DFT results

crystal	space group	case	functional	calculated minimum direct energy gap [eV]	observed
GaSb2Se	C2/m	-	HSE12s	0.896	-
AsOF	P2$_{1}$, no. 4	(010) biaxial strain, ε = +0.5%	HSE06+D3(BJ)	5.662	-
PbH$_{3}$BrClF	Pnma, no. 62	pressurized to 1 GPa	WC	2.454	-
Al$_{4}$NPAs$_{2}$	P$\bar{4}$m2, no. 115	-	WC	0.672	-
RbBeSb	P6$_{3}$/mmc, no. 194	-	RS-DDH	1.459	-
Cd3HgTe4	Fmm2	-0.75% uniaxial strain along [110]	evGW0@r2SCAN	1.079	Cd0.75Hg0.25Te (alloy, F-43m): optical gap = 1.15 eV (film, electrodeposited as x = 0.72, annealed at 300 C with Hg loss, optical absorption)
SbO$_{2}$	C2/c, no. 15	in the BiO$_{2}$ lattice	M06-HF	9.147	unstrained SbO2 (Pna21): band gap = 3.26 eV (powder, UV-vis absorption at room temperature)
CdZn2STe2	C222	-1% biaxial strain in the (001) plane	r2SCAN+SOC	0.385	-